First-principles data

According to CHGNet 0.3.0 (machine-learned potential), LiMoP2O8 [P21/c, #14] (-4.5% uniaxial strain along [100]) has a cell volume per atom of 12.3 Å³ per atom. According to MACE-MPA-0 (machine-learned potential), Fe2PtNi [P2/m, #10] has a cell volume per atom of 12.9 Å³ per atom. At the DFT (PBEsol) level, AlGaN2 [P4/mmm, #123] (on the lattice of ScGaN2) (remark: doubtful: the gap is so narrow that the bands may be crossed or inverted) shows a calculated E_gap of 0.07 eV. According to DFT (PBE), Nb3Ti2N5 [I4/mmm, #139] has a formation energy of -1.49 eV per atom. According to SevenNet-0 (machine-learned potential), Ta3Al3C5 [P63/mmc, #194] has a formation energy of -0.40 eV per atom. Experimentally, CdGa2Te4 (I-4) has a volume of 31.32 Å³/atom (diffraction). At the CHGNet 0.3.0 (machine-learned potential) level, defect chalcopyrite CdGa2Te4 shows a cell volume per atom of 34.1 Å³ per atom. According to DFT (PBE), Re2Fe21C6 [Fm-3m] has a magnetic moment of 1.18 μ_B/atom. At the r2SCAN meta-GGA level, CdTe5 [Pmna, #53] shows a DOS near EF (about ±0.4 eV) of 0.481 states/eV per atom.